Simulation summary

HSE06 run on antiperovskite Ba3SnO, -3% biaxial strain in the (001) plane finished: theoretical band gap = 0.00 eV
rev-vdW-DF2 run on Br1 P1 Pb1 Sr1 [R3m] finished: mh* (harmonic average over directions) = 0.733 mₑ, 50th-percentile optical transition energy = 4.006 eV
PBEsol run on Au4 Ca3 Nb1 [P4/mmm] finished: second-order elastic constant C33 = 112.1 GPa, second-order elastic constant C44 = 32.53 GPa, ν_VRH = 0.379
HSE06 run on Hf1 N1 Sc1 Ti1 [P-3m1] (remark: without LO-TO splitting) finished: ω_max(Γ) = 504 cm⁻¹
r2SCAN run on Al1 Hf1 Ni1 [P-62m] finished: average volume per atom = 15.4 Å³/atom
HISS+SOC run on B1 Ga1 N1 Sb1 [Cmm2] finished: theoretical band gap = 0.00 eV
WC run on LaZn3Al [I4mm], +0.8% uniaxial strain along [110] finished: DOS within ~0.2 eV of EF = 0.442 states/eV per atom, strain energy Es = 0.455 meV atom⁻¹, σ_uniaxial (tensile > 0) = 0.927 GPa
LDA run on C6H8B2Te4 [P-1], at 1 GPa finished: electron band mass = 1.16 mₑ
r2SCAN run on B11 TiAu [P4/nmm], -0.8% uniaxial strain along [001] finished: DOS within ~0.2 eV of EF = 0.498 states/eV per atom, mean magnitude of the group velocity on the Fermi surface = 4.182 10⁵ m/s, strain energy Es = 0.422 meV atom⁻¹, σ_uniaxial (tensile > 0) = -0.908 GPa
PBEsol run on Ta7Co6 μ phase, at 6 GPa finished: DOS within ~0.4 eV of EF = 1.000 states/eV per atom
HLE17 run on Ca2 Ge1 Se4 [Cmmm] finished: 50th-percentile optical transition energy = 4.479 eV
PBEsol run on PdCuPTe2 [Cmc21] finished: DOS within ~0.2 eV of EF = 0.356 states/eV per atom
vdW-DF3-opt2 run on Au1 Br2 Cl1 Na2 Rb2 [P2/m] finished: theoretical band gap = 2.44 eV
LDA run on C10H6N4O4 [Fmmm], at 0.5 GPa finished: average volume per atom = 8.7 Å³/atom [experimental value: C10H6N4O4 (Fmmm) at ambient pressure: volume 9.86 Å³/atom (293 K, diffraction)]
rev-vdW-DF2 run on F5 O2 Pd1 [P1], +2.4% uniaxial strain along [001] finished: average volume per atom = 12.7 Å³/atom
SevenNet-l3i5 (machine-learned potential) run on Ir3Cu7 [Cm] finished: polycrystalline shear modulus in the Voigt-Reuss-Hill approximation = 52.10 GPa, modulus of elasticity (Hill average) = 141.2 GPa, ν_VRH = 0.355, speed of sound (longitudinal, polycrystalline) = 4.219 km s⁻¹, speed of sound (shear waves, polycrystal) = 1.999 km s⁻¹, Debye temperature (elastic) = 284.7 K
PET-OMat-S (machine-learned potential) run on Co1 Fe14 Mn1 [Cmmm], -1% uniaxial strain along [100] finished: strain energy Es = 0.590 meV atom⁻¹, σ_uniaxial (tensile > 0) = -1.691 GPa
CHGNet 0.3.0 (machine-learned potential) run on cobalt metal [I4/mmm] finished: average volume per atom = 11.0 Å³/atom [experimental value: Co (Fm-3m): volume 11.17 Å³/atom (diffraction)]
MACE-MPA-0 (machine-learned potential) run on Ni4GeSi3 [P4mm] (remark: without LO-TO splitting) finished: ω_max(Γ) = 337 cm⁻¹
TM run on Al5 Nb1 [R32] finished: average volume per atom = 15.9 Å³/atom
r2SCAN run on Fe1 O3 Tl1 [R-3], +2.25% shear strain between [1-100] and [11-20] finished: R at 589 nm = 40.30 %, index of refraction at 589 nm = 3.038, imaginary part of the refractive index at 589 nm = 2.013, index of refraction at 193 nm = 1.367
r2SCAN run on Ga5 N2 P1 Sb2 [R3m], at 10 GPa finished: DOS within ~0.2 eV of EF = 0.237 states/eV per atom
OFR2 run on Co1 Fe1 Pd6 [P4/mmm] finished: DOS within ~0.2 eV of EF = 1.051 states/eV per atom, spin polarisation near the Fermi level = -53.54 %, largest local spin magnetic moment μ_spin = 3.285 μB
PBEsol run on Nb1 Ta8 [I4/mmm], on the lattice of NbW8 finished: DOS within ~0.2 eV of EF = 1.178 states/eV per atom